tetragonal LuTaO4 [#115], at a pressure of 4.5 GPa by PBE0@PBE -> calculated band gap Eg 5.21 eV
cubic ordered InAs0.75P0.25 [#215], under uniaxial strain of +1.5% in the [001] direction by PBE0 -> calculated band gap Eg 0.00 eV
Ti2N2O [Cmc21], on the lattice of Ge2N2O by B3LYP -> calculated band gap Eg 3.51 eV
monoclinic Ge2OF2 [#12], -1.5% (001) biaxial strain, out-of-plane dimension fixed by r²SCAN+rVV10 -> calculated band gap Eg 3.32 eV
SnO2 [P6222] by PBE+D2 -> calculated band gap Eg 1.77 eV; vs measured: SnO2 (tetragonal, P42/mnm): band gap 3.6 eV
tetragonal Ni2MnGa [#139], under uniaxial strain of -1.5% in the [100] direction by DFT (PBEsol) -> calculated band gap Eg 0.00 eV; vs measured: unstrained Ni2MnGa (phase not stated): band gap 0 eV (metallic, no gap)
tetragonal Sr6CN2Se [#123] by HSE06 hybrid DFT -> calculated band gap Eg 0.50 eV
trigonal Ta4RuS8 [#164], +3% (0001) biaxial strain, out-of-plane dimension fixed by revPBE -> calculated band gap Eg 0.00 eV
defect chalcopyrite CdGa2Se4 [I-4] by HSE06@PBE -> calculated band gap Eg 2.26 eV; vs measured: band gap 2.47 eV (powder, 295 K, diffuse reflectance)
Li4SnS3O [Cmc21] by RPBE -> calculated band gap Eg 1.80 eV
Cs2Pb2Cl3Br3 [P4mm] by r²SCAN+D3(BJ) -> calculated band gap Eg 2.34 eV; vs measured: CsPbBr1.5Cl1.5 (alloy, Pnma): band gap 2.72 eV
monoclinic InGa5N6 [#8], +2% (001) biaxial strain, out-of-plane dimension fixed by HSE06@PBE -> calculated band gap Eg 1.96 eV
tetragonal RbPbI2Br [#123], at a pressure of 1 GPa by rVV10 -> calculated band gap Eg 1.30 eV
GaAlN2 [P4/mmm], -3% uniaxial strain along [001], other dimensions held by DFT (PBE) -> calculated band gap Eg 1.20 eV
Ir2Pb2O7 pyrochlore, +2% biaxial strain parallel to (111) by HSE06@PBE -> calculated band gap Eg 0.36 eV
rhombohedral SnTiC2 [#166], at a pressure of 1.5 GPa by PBE+SOC -> calculated band gap Eg 0.00 eV